First-principles data

At the DFT (LDA) level, cubic CoF6Zr (No. 225) shows a volume of 15 Å³ per atom. In the lab, CoF6Zr (Fm-3m) shows a volume of 15.93 Å³/atom (diffraction). At the PET-MAD-S 1.6 (machine-learned potential) level, N3Nb2Ta (No. 8) (under uniaxial strain of +1.5% in the [010] direction) shows a volume of 11 Å³ per atom.